Calculations on Nb3TcCo2 [Fmm2] with r2SCAN yield a calculated band gap Eg of 0.00 eV.
Calculations on Li2PtH4 [I4/mmm] with G0W0 with spin-orbit coupling yield a calculated band gap Eg of 3.58 eV.
Calculations on PdH [P63/mmc] with r2SCAN yield a calculated band gap Eg of 0.00 eV. As measured, PdH (Fm-3m) has a band gap of 0 eV (a metal, no gap).
Calculations on calcium bismuth bromide (CaBiBr2) [P-3m1] with HSE06 yield a calculated band gap Eg of 0.51 eV.
Calculations on barium lead sulfide (Ba3Pb5S8) [R-3m] with r2SCAN yield a calculated band gap Eg of 1.66 eV.
With an optimally tuned hybrid with spin-orbit coupling, we obtain for sodium zirconium rhenium hydride (NaZrReH6) [F-43m] a calculated band gap Eg of 2.39 eV.
Calculations on strontium gallium arsenide (SrGa4As4) [P-3m1] with HSE06 yield a calculated band gap Eg of 0.50 eV.
With r2SCAN+rVV10, we obtain for Ba3B2S6 [R-3c] a calculated band gap Eg of 3.31 eV.
With HSE06, we obtain for Rb2P3 [Fddd] a calculated band gap Eg of 1.73 eV.
With r2SCAN, we obtain for Ca4Ge3Si2O14 [P321] a calculated band gap Eg of 4.37 eV.
With HSE06, we obtain for Ba2ZrSe4 [I4/mmm] a calculated band gap Eg of 0.90 eV.
Calculations on TlLaBrCl3 [Pmc21] with HSE06 yield a calculated band gap Eg of 4.34 eV.
With HSE06, we obtain for silver niobium oxide (AgNbO3) [C2/m] a calculated band gap Eg of 3.15 eV. As measured, AgNbO3 (perovskite) has a band gap of 2.8 eV.
With HSE06, we obtain for BaPb2IF5 [P4/nmm] a calculated band gap Eg of 3.87 eV.
Calculations on GeSi2O6 [C2] with HSE06 yield a calculated band gap Eg of 6.81 eV.
With r2SCAN, we obtain for L12 TiIr3 [Pm-3m] a calculated band gap Eg of 0.00 eV.
With HSE06, we obtain for magnesium gallium nitride (Mg3GaN3) [R3m] a calculated band gap Eg of 2.47 eV.
Calculations on Li2GeO3 [Cmc21] with r2SCAN+rVV10 yield a calculated band gap Eg of 4.46 eV. When Li2GeO3 (Cmc21) is measured, the optical gap is 6.0 eV.
Calculations on thortveitite-type Cd2V2O7 with HSE06 yield a calculated band gap Eg of 3.96 eV.
With HSE06, we obtain for Bi5CuS8 [C2/m] a calculated band gap Eg of 0.49 eV.
With HSE06, we obtain for potassium palladium bromide (K2PdBr6) [R-3] a calculated band gap Eg of 1.40 eV.
With r2SCAN, we obtain for magnesium rhodium boride (MgRhB4) [Cmmm] a calculated band gap Eg of 0.00 eV.
Calculations on SbI3Cl8 [P-1] with G0W0 with spin-orbit coupling yield a calculated band gap Eg of 3.04 eV.
Calculations on CdSiP2 chalcopyrite with an optimally tuned hybrid with spin-orbit coupling yield a calculated band gap Eg of 2.06 eV. Experimentally, CdSiP2 (I-42d) has a band gap of 2.2 eV.
With r2SCAN+rVV10, we obtain for MgTeO4 [P2/c] a calculated band gap Eg of 2.51 eV.
With HSE06, we obtain for Pb2SnGeS4 [Cm] a calculated band gap Eg of 1.56 eV.
Calculations on Bi2ClF [C2/m] with optB86b-vdW yield a calculated band gap Eg of 0.32 eV.
Calculations on AuCN [P6mm] with GW (G0W0 from r2SCAN) yield a calculated band gap Eg of 2.52 eV.
With r2SCAN+rVV10, we obtain for Rb2Ni3Se4 [Fmmm] a calculated band gap Eg of 0.66 eV.
Calculations on KVTeO6 [Pnma] with r2SCAN+rVV10 yield a calculated band gap Eg of 2.32 eV.
Calculations on TaVOs intermetallic [I4mm] with r2SCAN yield a calculated band gap Eg of 0.00 eV.
With r2SCAN, we obtain for Ga4SiP2S [I-4] a calculated band gap Eg of 1.27 eV.